DFT results

With DFT-r2SCAN, we obtain for MgZn₂S₂Se (#119) ([110], [001] shear strain component = +0.75%) a lattice thermal conductivity (κxx + κyy + κzz)/3 at 300 K of 11.87 W/m-K, a phonon thermal conductivity κph in the plane normal to c at 300 K of 13.12 W/m-K and a mean phonon thermal conductivity κph at 300 K, excluding phonon-isotope scattering of 12.27 W/m-K.
Calculations on β-Si3N4 (P63/m) (+0.5% biaxial strain in the (0001) plane) with TPSSh yield a calculated E_gap of 5.40 eV. In experiments on unstrained Si3N4 (amorphous), the band gap is 5.0 eV (298 K).
With PBEsol+SOC, we obtain for PdB (#129) (remark: doubtful: the k-mesh, or the interpolation on it, may be too coarse) a density of electronic states g(E) within roughly 0.2 eV on either side of the Fermi level of 0.254 states/eV per atom and an average vF of 4.483 10⁵ m/s.
With DFT-r2SCAN, we obtain for Cs₂HfCl₄Br₂ (#12) a cell volume per atom of 33.1 A^3/atom.
Calculations on HgIn₂Se₄ (#111) with optB88-vdW yield a cell volume per atom of 30.1 A^3/atom. Measurements on HgIn2Se4 (I-4) find a volume of 28.00 Å³/atom (diffraction).
Calculations on InAl₂BP₄ (#156) with MACE-MPA-0 (machine-learned potential) yield a cell volume per atom of 19.9 A^3/atom.
Calculations on NbW₂MoB₄ (#38) with r2SCAN+D3(BJ) yield a calculated E_gap of 0.00 eV.
With evGW0@r2SCAN, we obtain for stannite-type Cu₂ZnSiTe₄ a calculated E_gap of 0.86 eV. In experiments on Cu2ZnSiTe4 (I-42m), the band gap is 1.47 eV (stannite, 300 K, direct).
Calculations on LaW₂SiGeC (#99) with r2SCAN+SOC yield a cell volume per atom of 16.7 A^3/atom.
Calculations on TiPdNiAl (#216) with MACE-MPA-0 (machine-learned potential) (remark: without LO-TO splitting) yield a highest phonon wavenumber at q = 0 (without LO–TO splitting) of 261 cm-1.
Calculations on MgRuNiAl (#216) with DFT (LDA) yield a cell volume per atom of 12.8 A^3/atom.
Calculations on K₂Au₂SeS (#26) with DFT-PBEsol yield an average ε∞ of 4.526 and a polarization-averaged long-wavelength refractive index of 2.127.
Calculations on SrLaAgSn (#216) with DFT-PBEsol yield a K0 of 48 GPa.
With PET-OMat-S (machine-learned potential), we obtain for In₃B₃As₄Sb₂ (#156) a heat of formation of 0.32 eV atom⁻¹.
Calculations on Mg₂V₂O₇ (#12) with DFT-PBEsol yield a K0 of 114 GPa.
With BEEF-vdW, we obtain for YAgGe (#186) a cell volume per atom of 21.6 A^3/atom.